Calculated properties

Bi₂Se₃ in P31c, +2% biaxial strain in the (10-10) plane by r2SCAN => average volume per atom 31.7 Å^3/atom; vs observed: unstrained Bi2Se3 (R-3m): volume = 28.38 Å³/atom (diffraction)
BeCdHgSe₃ in Cm by HSE06 => average volume per atom 24.5 Å^3/atom
LaRuN2 in P3121 by r2SCAN => average volume per atom 15.1 Å^3/atom
Sr₂Mg₂ZnIn₃Si₄ in Cm by HSE06 => average volume per atom 22.9 Å^3/atom
La₂Pt₈NiPd in P6/mmm, +1% biaxial strain in the (10-10) plane by r2SCAN => average volume per atom 18.3 Å^3/atom
Na₂HgBr₄ in Cmmm by r2SCAN => average volume per atom 29.5 Å^3/atom
W in Pm3̄n by r2SCAN => average volume per atom 16.2 Å^3/atom; vs observed: volume = 16.42 Å³/atom (diffraction)
PbHg₂ZnTe₄ in R3m by HSE06 => average volume per atom 36.4 Å^3/atom
Nb₆CuAsP in P6̄ by PET-MAD-S 1.6 (machine-learned potential) => average volume per atom 16.5 Å^3/atom
TiAgGa in P63/mmc, +1% biaxial strain in the (0001) plane by r2SCAN => average volume per atom 16.5 Å^3/atom
Sr₂LiAuIn₄ in Amm2 by WC => average volume per atom 25.4 Å^3/atom
C4H3P3 in Pc by rVV10 => average volume per atom 15.2 Å^3/atom
Zr₅TaGe₄ in P4/m by PET-OMAD-S (machine-learned potential) => average volume per atom 18.4 Å^3/atom
ReNiSn in P-43m, at 10 GPa by r2SCAN => average volume per atom 15.9 Å^3/atom
LuSe₂ in Pmmn, +1.5% uniaxial strain along [100] by PBEsol => average volume per atom 21.3 Å^3/atom
Pb₂ScTaO₆ in P4/mmm by r2SCAN => average volume per atom 13.5 Å^3/atom